[DFT (PBE)] Ge2N2O in Cmc21, (001)-plane biaxial strain: -0.8%: average volume per atom = 14.2 Å^3/atom; vs measured: unstrained Ge2N2O (Cmc21): volume 13.68 Å³/atom (diffraction)
[Stillinger-Weber (force field)] ordered ZnSe0.2Te0.8 in R3m: Voigt–Reuss–Hill shear modulus = 24.31 GPa, Young's modulus E in the Hill approximation = 64.38 GPa, elastic stiffness constant C11 = 96.22 GPa, elastic stiffness constant C12 = 46.35 GPa, elastic stiffness constant C13 = 41.57 GPa, elastic stiffness constant C33 = 97.55 GPa
[DFT (PBEsol)] RuCo2NiSi8 in P4/mmm, under 2 GPa: D(E) averaged from about 0.4 eV below to about 0.4 eV above EF = 0.349 states/eV per atom
[DFT (PBEsol)] Hg in P6/mmm: D(E) averaged from about 0.4 eV below to about 0.4 eV above EF = 0.168 states/eV per atom